{"compound": "tetragonal GeBiSbSe₄", "space_group": "I4̄m2", "method": "GGA-PBE", "volume [Å³ per atom]": 27.3}
{"compound": "Sc2Hf5ZrN2", "space_group": "Amm2", "system": "-0.75% biaxial strain in the (100) plane", "method": "GGA-PBEsol", "longest distance from Hf to its first shell of neighbours [Å]": 2.366, "strain normal to the (100) plane [%]": 0.565}
{"compound": "rock-salt ZrN", "system": "+4.5% biaxial strain in the (110) plane", "method": "SevenNet-l3i5 (machine-learned potential)", "remark": "without LO-TO splitting", "top optical phonon [cm⁻¹]": 416}
{"compound": "Nb₂GaC MAX phase", "space_group": "P6₃/mmc", "method": "GGA-PBEsol", "density of states within about 0.2 eV of the Fermi level [states/eV per atom]": 0.424}
{"compound": "hexagonal Au₂CuSn₃ intermetallic", "space_group": "P6₃/mcm", "system": "+3% biaxial strain in the (0001) plane", "method": "r²SCAN", "density of states within about 0.4 eV of the Fermi level [states/eV per atom]": 0.350}
{"compound": "cubic Sc₃BSn", "space_group": "Pm3̄m", "system": "+1% uniaxial strain along [111]", "method": "HSE", "remark": "doubtful: the step to a band edge, which was taken from another method's bands, may not hold here", "calculated band gap [eV]": 0.00}
{"compound": "rhombohedral LuOF", "space_group": "R3̄m", "method": "LDA", "calculated smallest direct gap [eV]": 5.152}
{"compound": "YSc2InN4", "space_group": "I-4m2", "system": "+2.4% biaxial strain in the (110) plane", "method": "GGA-PBE", "mean in-plane stress, positive in tension [GPa]": 8.438}
{"compound": "wurtzite MgO", "space_group": "P6₃mc", "method": "GW (G0W0 from PBEsol)", "calculated smallest direct gap [eV]": 5.693, "measured": "MgO (rock-salt, Fm-3m): band gap 7.8 eV (approximate)"}
{"compound": "B2 MgAg", "space_group": "Pm3̄m", "method": "GGA-PBEsol", "volume [Å³ per atom]": 17.7, "measured": "volume 16.85 Å³/atom (diffraction)"}
{"compound": "tetragonal hafnium niobium nitride (HfNbN₂)", "space_group": "P4/mmm", "method": "PET-MAD-S 1.6 (machine-learned potential)", "bulk modulus [GPa]": 241}
{"compound": "ZrAsBr", "system": "two-dimensional (2D) nanosheet, +2.4% uniaxial strain in its plane, at right angles to a shortest lattice vector, other dimensions held", "method": "GGA-PBEsol", "energy relative to the unstrained cell [meV/atom]": 3.528, "uniaxial stress, positive in tension [N/m]": 1.246}
{"compound": "Ti3IrSi4", "space_group": "Pm", "system": "+1.6% biaxial strain in the (001) plane", "method": "GGA-PBEsol", "volume [Å³ per atom]": 14.3}
{"compound": "orthorhombic thallium indium zirconium oxide (TlInZr₂O₆)", "space_group": "Amm2", "method": "HSE06@PBE", "calculated band gap [eV]": 1.81}
{"compound": "HfZr2VO8", "space_group": "Pmm2", "method": "GGA-PBE", "largest spin moment on one atom [μB]": 1.063}
{"compound": "trigonal NbMoSe₂Te₂", "space_group": "P3m1", "method": "LDA", "density of states within about 0.2 eV of the Fermi level [states/eV per atom]": 0.576}